DFT results

crystal, space group, system, functional, remark, result, observed
rutile-type zirconium oxide, -, -, r2SCAN meta-GGA, -, formation energy from the elements -3.74 eV/atom, "ZrO2 (phase not stated): formation enthalpy = -1097 kJ/mol, or -3.79 eV/atom (298 K)"
wurtzite aluminium arsenide, "P6_3mc, no. 186", -, RPBE, -, elastic-constant Debye temperature TD 377.6 K, "AlAs (sphalerite, F-43m): Debye temperature = 400 K"
NiCoTe2, "R-3m, no. 166", -, PET-OMat-S (machine-learned potential), without LO-TO splitting, highest Γ-point phonon frequency 149 1/cm, -
AlInO3, "P6_3/mmc, no. 194", -, DFT (PBE), -, low-frequency dielectric constant 10.7, -
CuGaS2 (copper thiogallate), "P3m1, no. 156", -4.5% isotropic strain within the (0001) plane, DFT-LDA, doubtful, density of states N(E) averaged over approximately EF ± 0.2 eV 0.112 states/eV per atom, -
BaTiTe2H2, Pmm2, +2.25% biaxial strain in the (100) plane, SevenNet-0 (machine-learned potential), -, energy relative to the unstrained structure 6.184 meV atom⁻¹; average in-plane stress (tensile positive) 2.068 GPa, -
CuCo7, "C2/m, no. 12", -, MACE-MPA-0 (machine-learned potential), without LO-TO splitting, highest Γ-point phonon frequency 244 1/cm, -
Fe2Si5, "P4/mmm, no. 123", +1.5% isotropic strain within the (001) plane, PET-OMAD-S (machine-learned potential), -, mean atomic volume 13.2 Å³/atom, -
MoReS2Te2, P-6m2, -, PBE+D3(BJ), -, a 3.374 angstrom; unit cell dimension c 12.64 angstrom; ρ_calc 8.011 g/cm^3; mean distance to the closest neighbouring atom 2.553 angstrom, -
alpha-PbF2, Pnma, -, HSE06@PBE, -, calculated minimum direct energy gap 5.782 eV, "PbF2 (Fm-3m): band gap = 5.84 eV (298 K, reflectance)"
NbRuO4, "P2_1/c, no. 14", -, DFT (PBEsol), -, mean atomic volume 10.0 Å³/atom, -
ZrHfYLiO6, "I-4, no. 82", -, SevenNet-l3i5 (machine-learned potential), -, softest optical mode frequency at q = 0 (negative if unstable) -245.7 1/cm, -
ZrSiN2O, Cm, -, DFT (PBE), -, directionally averaged hole effective mass (harmonic mean) 1.420 m₀, -
Bi2Se3 (bismuth triselenide), "Pnma, no. 62", pressure: 6 GPa, DFT (PBE), -, directionally averaged hole effective mass (harmonic mean) 0.477 m₀, "Bi2Se3 (R-3m): hole mass = 0.25 m_e (1e+19 carriers per cm³, density-of-states, p-type, approximate)"
BiNa2SbO6, "R3, no. 146", "(0001) plane strained biaxially by +1%, remaining dimensions unchanged", r2SCAN meta-GGA, doubtful, directionally averaged hole effective mass (harmonic mean) 5.623 m₀, -
PbSnO2S, P4/mmm, -, DFT (PBE), -, mean atomic volume 17.6 Å³/atom, -
Y4As2Te3, "P-6m2, no. 187", -, TPSS, doubtful: it includes the strain energy of another functional's geometry, formation energy from the elements -1.04 eV/atom, -
PbTe (lead monotelluride), -, two-dimensional structure, DFT (PBEsol), -, mean distance to the closest neighbouring atom 2.988 angstrom; z_max − z_min of the atomic positions 3.317 angstrom; a 4.551 angstrom; mean Te-site bond distance (CN = 5) 3.186 angstrom, -
InTaScC, "P-6m2, no. 187", "P-6m2 configuration, 0% heteroatomic pairs", SCAN, -, density of states N(E) averaged over approximately EF ± 0.4 eV 0.399 states/eV per atom, -
In3P2As, "Imm2, no. 44", -, GFN1-xTB (tight binding), -, mean atomic volume 27.0 Å³/atom, -
L12 Pt3Sc, "Pm-3m, no. 221", -, DFT (PBEsol), -, bulk elastic modulus 229 GPa, -
SnZrSe4, "P-4m2, no. 115", -, PET-OMat-S (machine-learned potential), -, single-crystal elastic constant C11 76.01 GPa; single-crystal elastic constant C12 79.96 GPa; single-crystal elastic constant C13 34.54 GPa; single-crystal elastic constant C33 60.62 GPa; single-crystal elastic constant C44 -15.36 GPa, -
ZrSnS4, -, "sheet, +0.5% biaxial strain in its plane", DFT (PBEsol), -, ionization energy 6.61 eV, -
Cs2BiPO4, C2, -, DFT (PBEsol), -, mean atomic volume 22.5 Å³/atom, -
rock-salt LiCl, Fm-3m, -, r2SCAN meta-GGA, -, mean atomic volume 16.5 Å³/atom, volume = 17.00 Å³/atom (diffraction)
ZnLi6O4, "P4_2/nmc, no. 137", +1% isotropic strain within the (001) plane, rigid-ion Morse (force field), -, energy relative to the unstrained structure 0.740 meV atom⁻¹; average in-plane stress (tensile positive) 1.361 GPa, -
MnCoFe2, "P4/mmm, no. 123", -, MACE-MPA-0 (machine-learned potential), -, formation energy from the elements 0.05 eV/atom, -
TaTiN2, "P3m1, no. 156", +1.6% isotropic strain within the (0001) plane, DFT (PBE), -, density of states N(E) averaged over approximately EF ± 0.2 eV 0.676 states/eV per atom; average band velocity magnitude at EF 2.870 10⁵ m/s, -
monoclinic nickel diphosphide, -, -, DFT (PBEsol), doubtful: the gap is so narrow that the bands may be inverted, directionally averaged hole effective mass (harmonic mean) 0.103 m₀, -
Ge (germanium), -, two-dimensional structure, DFT (PBE), -, density of states N(E) averaged over approximately EF ± 0.2 eV 0.148 states/eV per atom, -
TiZrHf2O8, "I-4, no. 82", -2.4% isotropic strain within the (100) plane, HSE06 hybrid DFT, -, calculated minimum direct energy gap 5.254 eV, -
cubic GaMo4Se8, -, +0.8% isotropic strain within the (001) plane, DFT (PBEsol), doubtful, density of states N(E) averaged over approximately EF ± 0.4 eV 0.379 states/eV per atom, -